First-principles data

Within PBE0@PBE, WO3 (Cmcm, #63) is found to have a calculated min. direct gap of 3.708 eV. As measured, WO3 (P21/c) has a smallest direct gap of 3.5 eV (direct optical gap, photoelectrochemical).
Within WC, SrHfCO (P3m1, #156) is found to have a calculated min. direct gap of 1.604 eV.
CsRbSn2Cl6 (P4/mmm, #123) (in the CsRbSn2Br6 lattice) was studied in HSE06@PBE, where its calculated min. direct gap equals 2.222 eV.
Si3GeSn2 (I-4m2, #119) (at 3 GPa) was studied in GLLB-SC, where its calculated min. direct gap equals 0.566 eV.
Within HSE06, Ti2SnO6 (C222, #21) is found to have a calculated min. direct gap of 5.060 eV.
Within LDA, half-Heusler YNiBi is found to have a calculated min. direct gap of 1.009 eV.
Within PBEsol, LaYO3 (P3m1, #156) is found to have a calculated min. direct gap of 4.340 eV.
GeS (R3m, #160) was studied in PBE, where its calculated min. direct gap equals 0.306 eV. In experiments on GeS (Pnma), the smallest direct gap is 1.6 eV (single crystal, room-temperature absorption).
Within PBE, B1 AlN is found to have a calculated min. direct gap of 5.660 eV. Experiment gives AlN (F-43m) a smallest direct gap of 5.93 eV (film, spectroscopic ellipsometry).
Within HSE06, an atomically thin sheet of PbCl2 (biaxial strain ε_∥ = +3%) is found to have a calculated min. direct gap of 4.805 eV.
An atomically thin sheet of Bi2S3 was studied in optB88-vdW, where its calculated min. direct gap equals 1.522 eV.
Within GLLB-SC, Sr2Hf2O5Te (I422, #97) (at 4 GPa) is found to have a calculated min. direct gap of 3.427 eV.
Within PBE0, YInAlN3 (P2_1, #4) (+3.6% shear, axes [100] and [010]) is found to have a calculated min. direct gap of 4.035 eV.
InAlN2 (P3m1) was studied in AM05, where its calculated min. direct gap equals 0.917 eV. Experimentally, Al0.5In0.5N (alloy, wurtzite, P63mc) has an optical gap of 2.56 eV (film, sputtered on sapphire, degenerate n-type 10^20-10^21 cm-3, Burstein-Moss shifted).
Within PBE, La2YAl3O9 (Cmmm, #65) ((001) in-plane biaxial strain of -0.8%) is found to have a calculated min. direct gap of 3.421 eV.
Within GW (G₀W₀@PBE), wurtzite BN (under uniaxial strain of +1% in the [11-20] direction) is found to have a calculated min. direct gap of 10.11 eV. As measured, BN (hexagonal (layered), P63/mmc) has a smallest direct gap of 6.42 eV (film, 300 K, photocurrent excitation spectroscopy).
HfSi2O6 (C2, #5) ((001) in-plane biaxial strain of +1.6%) was studied in PBE, where its calculated min. direct gap equals 5.229 eV.
ZnAl2SnO6 (P-3m1, #164) (ε_biax = +2% in the (0001) plane, all other strains zero) was studied in B3LYP, where its calculated min. direct gap equals 0.330 eV.
Si3C5 (P-43m, #215) was studied in PBE+D3(BJ), where its calculated min. direct gap equals 1.400 eV.
La2TaNbO8 (C2) was studied in PBEsol, where its calculated min. direct gap equals 3.899 eV.
BiNbCl8 (C2/m) was studied in HSE03, where its calculated min. direct gap equals 0.921 eV.
Within PBE, YCd4SbO4 (P4/mmm, #123) (in the YCd4AsO4 lattice) (remark: doubtful: the gap is so narrow that the bands may be crossed or inverted) is found to have a calculated min. direct gap of 0.105 eV.
Ga8Te2Se5S (P3m1, #156) (under uniaxial strain of -0.5% in the [11-20] direction) was studied in PBE+D3(BJ), where its calculated min. direct gap equals 0.354 eV.
chalcopyrite MgSiP2 ((001) in-plane biaxial strain of +3%) was studied in LDA, where its calculated min. direct gap equals 1.017 eV. Measurements on unstrained MgSiP2 (chalcopyrite, I-42d) find a band gap of 2.34 eV (UV-vis-NIR transmittance).